When ZnSe (F-43m) is measured, the bulk modulus is 62.5 GPa. Stillinger-Weber (force field) gives wurtzite ZnSe in P63mc a bulk modulus K of 63 GPa.

SevenNet-l3i5 (machine-learned potential) predicts that TaSiC2 in P63mc (remark: without LO-TO splitting) has a highest-frequency Γ mode without LO–TO splitting of 742 1/cm.

LDA gives α-CsCrCl3 in P63/mmc (spins ferromagnetic) (remark: doubtful: it includes the strain energy of another functional's geometry) a formation energy per atom of -1.63 eV atom⁻¹.

SCAN predicts that MgHgHF3 in Cmcm (remark: doubtful: it includes the strain energy of another functional's geometry) has a formation energy per atom of -2.01 eV atom⁻¹.

PBE predicts that KNaI2 in R-3m (+1.5% biaxial strain in the (0001) plane) has a computed minimum direct band gap of 3.738 eV.

In the lab, unstrained SnO2 (P42/mnm) shows a volume of 11.91 Å³/atom (diffraction). PBEsol gives SnO2 in C2 (ε_biax = +2% in the (001) plane) a cell volume per atom of 27.4 Å³ per atom.

HSE06@PBE gives ordered InSe0.5S0.5 in R3m (uniaxial strain ∥ [0001]: -1.5%) a computed band gap E_g of 0.99 eV.

LDA gives ordered W0.75Mo0.25O3 in P4/mmm (ε_biax = +1% in the (110) plane) a unit cell dimension a of 7.579 angstrom, a c of 3.824 angstrom, a calculated density of 6.347 g/cm³, a ⟨d_NN⟩ of 1.897 angstrom, a minimum first-shell distance around O of 1.889 angstrom and a longest O–X distance (X = first-shell neighbor) of 1.912 angstrom.

r2SCAN gives rocksalt SnAs in Fm-3m a formation energy per atom of -0.06 eV atom⁻¹.

Experiment gives NaTaO3 (Pnma) a volume of 11.74 Å³/atom (diffraction). PBE gives NaTaO3 in R3c a cell volume per atom of 12.2 Å³ per atom.

PBEsol predicts that GeSi2O6 in C222 (uniaxial strain ∥ [010]: +1%) has a cell volume per atom of 14.7 Å³ per atom.

r²SCAN+rVV10 gives PbSnCl4 in C2/m a computed minimum direct band gap of 3.001 eV.